First-principles data

CuAu-ordered Ga₀.₅Al₀.₅N, point defect Mg_Al, 1/8 substitution
functional: DFT (PBE)
remark: doubtful
net μ_spin per cell: 0.342 Bohr magnetons
largest local magnetic moment (spin contribution): 0.033 Bohr magnetons

TiSSe, point defect Br_Se in a sheet, 25% Br substitution
functional: DFT (PBEsol)
density of states within about 0.4 eV of the Fermi energy: 0.412 states/eV per atom

ZrNbCN (space group P3m1)
functional: PET-OMAD-S (machine-learned potential)
single-crystal elastic constant C44: 121.7 GPa
Poisson's ratio (Voigt–Reuss–Hill average): 0.259
longitudinal sound speed in the polycrystalline material: 7.607 km s⁻¹
polycrystalline shear wave velocity: 4.340 km s⁻¹
Debye temperature (elastic): 638.5 K

CuPt-ordered Ga₀.₅Al₀.₅As, (112̄0) slab, 12.0-Å-thick slab
functional: DFT (PBE)
CBM depth below vacuum: 4.06 eV

rock-salt HfN (space group Fm-3m)
functional: LAK
calculated energy gap: 0.00 eV
experimental value: band gap = 0 eV (a metal, no gap)

low cristobalite (SiO₂), (100) slab, 7.5-Å-thick slab
functional: r2SCAN meta-GGA
calculated direct gap Eg,dir: 6.506 eV
experimental value: bulk SiO2 (P42/mnm): optical gap = 8.75 eV (single crystal, 290 K, optical absorption threshold)

ScVTa2O8 (space group Imm2)
functional: SCAN
remark: doubtful: it includes the strain energy of another functional's geometry
VTaO₄–ScTaO₄ mixing energy (I41md endmembers as reference): 26.11 meV/atom

Cs2PdI6 (space group I4/mmm), (100) surface, 13.8 Å film
functional: HSE06@PBE
CBM depth below vacuum: 5.13 eV

Sn₃PbS₂Se₂, isolated sheet
functional: WC
remark: doubtful: it includes the strain energy of another functional's geometry
E_mix (reference: Sn₂SSe and Pb₂SSe sheets of the same type): 6.701 meV/atom

Ga₂CO (space group P3m1), (112̄0) slab, 6.7-Å-thick slab
functional: DFT (PBE)
E_vac − EF: 5.16 eV

BaTaSbO6 (space group P312), (11-20) surface, 8.1 Å film
functional: DFT (PBEsol)
calculated direct gap Eg,dir: 2.418 eV

NbNiSi (niobium nickel silicide) (space group F4̄3m), point defect Pt_Ni, 1/8 substitution
functional: rVV10
remark: doubtful: it includes the strain energy of another functional's geometry
substitution energy: -0.29 eV

Cs₂TlInF₆ (cesium thallium indium fluoride) (space group Fm3̄m)
functional: PET-MAD-S 1.6 (machine-learned potential)
remark: doubtful: the cell and its end members may not have kept one structure
CsTlF₃–CsInF₃ mixing energy (Fm3̄m endmembers as reference): -181.4 meV/atom

LaMn₂Si₂ (lanthanum manganese silicide) (space group I4/mmm), (101) slab, 7.4-Å-thick slab
functional: DFT (PBEsol)
average nearest-neighbor distance: 2.442 Å
slab thickness between the outermost nuclei: 6.111 Å
minimum distance between any two atoms: 2.272 Å

MoRuN₂ (molybdenum ruthenium nitride) (space group P6₃/mmc), neutral point defect V_Mo, 32-site supercell, all Δμ = 0 relative to the elemental phases
functional: PET-MAD-S 1.6 (machine-learned potential)
formation energy: -0.35 eV

In₂GaSbAs₂ (space group P3m1), (112̄0) slab, 6.6-Å-thick slab
functional: DFT (PBE)
CBM depth below vacuum: 4.41 eV